CaAs3 (P-1) / r²SCAN / magnetic moment per atom: 0.0 μB/atom
rock salt ThGe / r²SCAN / volume per atom: 28 Å³ per atom; vs experiment: volume = 27.45 Å³/atom (diffraction)
8H-barium manganite / HSE06 / thermal-conductivity-weighted median phonon mean free path at 300 K from HSE06 BTE calculations: 15.7 nm / 4ph share of the total scattering rate of heat-carrying phonons at 300 K (HSE06 phonon BTE): 9.1 %
hexagonal In2TeSe (P-6m2) / r²SCAN / bulk modulus: 17 GPa